Formula	Symmetry	Theory	Volume [Å³ per atom]	experiment
SrCaCrReO6	F-43m	PET-OMat-S (machine-learned potential)	12.2	-
MgCu2SiSe4	Pmn21	DFT-PBE	22.9	volume = 21.98 Å³/atom (293 K, diffraction)
In4GaAlN6	Cm	DFT-r2SCAN	13.8	-
Sn2GeSe6	C2/m	PBE+D3(BJ)	24.6	-
In3GaO6	R3	MACE-MPA-0+D3(BJ) (machine-learned potential)	12.1	-
ReSTe	F-43m	DFT-PBEsol	21.0	volume = 21.19 Å³/atom (diffraction)
CdZnSe2	P3m1	DFT (LDA)	24.2	-
GaAl3O6	R-3	r2SCAN+D3(BJ)	9.2	-
Pt2B	P63/mmc	DFT-PBE	13.0	-
Hg2STe	P3m1	PET-OMat-S (machine-learned potential)	31.9	-
B2 NiAl	-	EAM (force field)	13.3	volume = 11.96 Å³/atom (diffraction)
In5GaN6	P-4m2	PET-OMat-S (machine-learned potential)	15.3	-